First-principles data

| crystal | symmetry | system | method | remark | theoretical E_gap [eV] | observed |
|---|---|---|---|---|---|---|
| MgFeNi2C | P4/mmm, tetragonal | - | MS-PBEl | - | 0.00 | - |
| PtAu | P63/mmc, hexagonal | - | SG4 | - | 0.00 | Au0.5Pt0.5 (alloy): band gap = 0 eV (metallic, no gap) |
| CaZn2Ga3 | P6/mmm | - | r²SCAN | - | 0.00 | - |
| Ga3AlP2As2 | Cmm2 | - | r2SCAN50 | - | 3.92 | - |
| CuInAg | P21/m, monoclinic | - | HSE | - | 0.00 | - |
| Rb2Se (rubidium selenide) | Fdd2, orthorhombic | - | RS-DDH | - | 3.62 | - |
| LaBrI2 | Cmcm, orthorhombic | +3% biaxial strain in the (010) plane, other dimensions held | HSE06+D3 | - | 3.56 | - |
| B2NP | P3m1, trigonal | -1.5% biaxial strain in the (11-20) plane | GFN1-xTB (tight binding) | - | 1.15 | - |
| Mn2FeAl | P4/mmm | on the lattice of Mn2FeGa | HISS | doubtful: it relaxed to a cell whose proportions differ from the given one's by over 8% | 0.00 | - |
| CdZn2Te3 | Cmc21 | - | r2SCAN+rVV10 | - | 1.54 | - |
| LaNi2Ge2 | I4/mmm | - | WC | - | 0.00 | band gap = 0 eV (a metal, no gap) |
| NbOsBi | F-43m, cubic | on the lattice of NbOsSb | HSE | - | 0.99 | - |